First-principles data

Ag16InAl8B7S32 (space group I-4) was studied in B3LYP, where its calculated electronic band gap equals 3.17 eV. Within r2SCAN+rVV10, a (100)-oriented surface of Ba3CdO (space group I4/mcm, tetragonal) is found to have an electron work function of 2.23 eV. Sc3TlB (space group Pm-3m) was studied in r²SCAN, where its cell volume per atom equals 20.4 Å3/atom. Measurements on it find a volume of 18.47 Å³/atom (diffraction). Within r²SCAN, Sc2Ir5GeB2 (space group P4/mbm) is found to have a cell volume per atom of 13.4 Å3/atom.